Simulation summary

WC gives C15 ScAl2 [No. 227] an electronic density of states near the Fermi level (within about 0.2 eV) of 0.636 states/eV per atom. rev-vdW-DF2 gives monoclinic TiMo2NiSi4 [No. 6] (-2% uniaxial deformation along [100]) an electronic density of states near the Fermi level (within about 0.2 eV) of 0.488 states/eV per atom. DFT-PBE gives trigonal ordered TiSi0.5Ge1.5 [No. 156] a formation energy per atom of 0.35 eV atom⁻¹. PET-OMAD-S (machine-learned potential) gives scheelite SrWO4 [I41/a] (at 6 GPa) (remark: without LO-TO splitting) a highest-frequency Γ mode without LO–TO splitting of 923 cm-1. Experimentally, SrWO4 (I41/a) at ambient pressure has a highest zone-centre phonon of 921 cm⁻¹ (room-temperature Raman scattering). DFT-PBEsol gives SnGe4Te5 [I4/mmm] (at 6 GPa) an atomic volume of 25.5 Å³ per atom. DFT-PBE gives orthorhombic PbZnSSe [No. 25] a formation energy per atom of -0.44 eV atom⁻¹. DFT-PBE predicts that tetragonal Ba2HfTiO6 [No. 123] (under 8 GPa) has an atomic volume of 13.4 Å³ per atom. PBEsol+D3(BJ) gives rhombohedral RbGeI3 [No. 160] ((10-10) biaxial strain, ε = -3%) (remark: doubtful: the gap is so narrow that the bands may be crossed or inverted) a calculated direct gap Eg,dir of 0.048 eV. DFT-PBEsol predicts that hexagonal SrIn2As2 [No. 194] (-2.4% uniaxial deformation along [11-20]) has a wavenumber of the lowest-lying optical phonon at the Brillouin zone centre (negative if imaginary) of 30.02 cm-1. PET-OMAD-S (machine-learned potential) gives trigonal MgHgZn2O4 [No. 156] ([0001]–[1-100] shear strain: +2.25%) (remark: without LO-TO splitting) a highest-frequency Γ mode without LO–TO splitting of 588 cm-1. SevenNet-0 (machine-learned potential) predicts that K2NiF4-type Sr2SnO4 [No. 139] has a wavenumber of the lowest-lying optical phonon at the Brillouin zone centre (negative if imaginary) of 75.20 cm-1. DFT-PBEsol predicts that orthorhombic ordered Ge0.8Si0.2 [No. 74] ((010) biaxial strain, ε = -2%) has an a of 4.019 Å, a unit-cell parameter b of 3.899 Å, a unit cell dimension c of 27.42 Å, a crystal density of 4.924 g cm⁻³, an average nearest-neighbor distance of 2.394 Å and a minimum distance from Ge to its nearest neighbors of 2.374 Å. DFT-r2SCAN gives hexagonal YFeO3 [No. 194] (alternating spin-up and spin-down (0001) planes) a net magnetic moment μ of 0.00 μ_B/atom. DFT-r2SCAN gives rhombohedral In2S3 [No. 167] a calculated direct gap Eg,dir of 1.011 eV. In the lab, In2S3 (β, I41/amd) shows a smallest direct gap of 2.0 eV (300 K, optical). PET-MAD-S 1.6 (machine-learned potential) gives tetragonal BaCdPF [No. 129] an atomic volume of 22.5 Å³ per atom. PBE+D3(BJ) gives rhombohedral Zn2InAl3O8 [No. 166] ([1-100]–[0001] shear strain: +2.4%) (remark: doubtful) a direction-averaged hole mass mh (harmonic mean) of 1.726 m_e. PBE+U gives orthorhombic EuCo3Ni2P3 [No. 63] a formation energy per atom of -0.73 eV atom⁻¹. r2SCAN+D3(BJ)-ATM gives rhombohedral InAlMgO4 [No. 160] ([11-20]–[0001] shear strain: +1.5%) (remark: doubtful) a direction-averaged hole mass mh (harmonic mean) of 2.465 m_e. optB88-vdW predicts that trigonal LiAlO2 [No. 156] has an atomic volume of 10.3 Å³ per atom. As measured, LiAlO2 (P41212) has a volume of 10.43 Å³/atom (345 K, diffraction). PET-OMAD-S (machine-learned potential) gives CdZnTe2 [Pmn21] an atomic volume of 31.0 Å³ per atom. DFT-r2SCAN gives In2O3 [P3121] a calculated energy gap of 0.82 eV. Experiment gives In2O3 (cubic, Ia-3) a band gap of 2.8 eV (direct). AM05 gives cubic Ca2AuN [No. 225] (remark: doubtful: the gap is so narrow that the bands may be inverted) a direction-averaged hole mass mh (harmonic mean) of 0.235 m_e. DFT-PBEsol predicts that monoclinic La2Pd2ZnSn [No. 7] ((100) biaxial strain, ε = -1.2%) has an a of 6.067 Å, a unit-cell parameter b of 5.795 Å, a unit cell dimension c of 8.501 Å, a crystal density of 8.222 g cm⁻³, an average nearest-neighbor distance of 2.688 Å and a minimum distance from La to its nearest neighbors of 2.925 Å. EAM (force field) predicts that L12 NiAu3 (-1.5% uniaxial deformation along [110]) has an atomic volume of 15.5 Å³ per atom. PW91 gives CuGaAsBr [I212121] (-0.75% uniaxial strain along [100]) a strain energy Es of 0.147 meV per atom and a uniaxial stress σ (positive in tension) of -0.249 GPa. DFT-PBEsol predicts that tetragonal NbAs [No. 109] has an a of 3.442 Å, a unit cell dimension c of 11.58 Å, a crystal density of 8.127 g cm⁻³, an average nearest-neighbor distance of 2.603 Å, a minimum distance from Nb to its nearest neighbors of 2.603 Å and a longest Nb–X distance (X = first-shell neighbor) of 2.610 Å. Measurements on it find a = 3.45, c = 11.671 Å (single crystal, 295 K, single-crystal X-ray diffraction) and a density of 7.93 g/cm³ (tetragonal). DFT-PBE predicts that 2H-InAs has an atomic volume of 29.4 Å³ per atom. When InAs (F-43m) is measured, the volume is 27.79 Å³/atom (diffraction). PBE+D3(BJ) predicts that monoclinic Sn3GeSi2N8 [No. 6] ((010) biaxial strain, ε = +1.6%) has a calculated energy gap of 0.84 eV. DFT-PBEsol gives cubic Ba3GeSe4 [No. 221] (remark: doubtful) a calculated energy gap of 0.85 eV. GFN1-xTB (tight binding) gives orthorhombic SnSi3C2Ge2 [No. 35] a calculated energy gap of 0.00 eV. Stillinger-Weber (force field) predicts that monoclinic ordered Cd0.75Zn0.25Se [No. 8] (biaxially strained by +2% in the (010) plane, cell otherwise fixed) has a strain energy Es of 8.789 meV per atom and a half-trace of the in-plane stress tensor (compression negative) of 2.584 GPa. vdW-DF2 predicts that LaFe4P12 [Im-3] (remark: doubtful) has an electronic density of states near the Fermi level (within about 0.4 eV) of 0.294 states/eV per atom.